DFT-LDA predicts that monoclinic Nb1 Ta1 Te8 V1 W1 (Cm, monoclinic) has a net moment of 0.11 μB/atom.
TASK gives cubic CH4 (I-43m, cubic) (P = 0.5 GPa) a calculated smallest direct gap of 11.37 eV.
r²SCAN+D3(BJ)-ATM predicts that tetragonal Cd1 O2 S12 Si4 Sr4 Zn1 (P-4, tetragonal) has a hole mass (harmonic mean over directions) of 1.255 m_e.
HSE predicts that rhombohedral Ca1 La1 P1 Te1 (R3m, rhombohedral) has a calculated smallest direct gap of 2.082 eV and a hole mass (harmonic mean over directions) of 0.356 m_e.
r²SCAN predicts that orthorhombic LaAlO3 (lanthanum aluminum oxide) (Imma, orthorhombic) has a volume of 10.9 Å³/atom. Measurements on LaAlO3 (Pm-3m) find a volume of 11.08 Å³/atom (diffraction).
vdW-DF-C09 predicts that B1 RbF (uniaxial ε_[001] = +2%, ε⊥ = 0) has an energy relative to the unstrained cell of 1.804 meV/atom and a uniaxial stress, positive in tension of 1.341 GPa.
r²SCAN gives hexagonal InSb (indium antimonide) (P-6m2, hexagonal) a density of 7.269 g/cm³ and a mean distance from the Sb site to its 12 nearest neighbours of 3.368 Å. In the lab, InSb (F-43m) shows a density of 5.789 g/cm³ (single crystal, 293 K).
r²SCANh gives monoclinic Pb3 S1 Se1 Te1 (C2/m, monoclinic) (-2.4% biaxial strain parallel to (100)) a calculated smallest direct gap of 1.061 eV, an energy relative to the unstrained cell of 7.507 meV/atom and a mean in-plane stress, positive in tension of -1.694 GPa.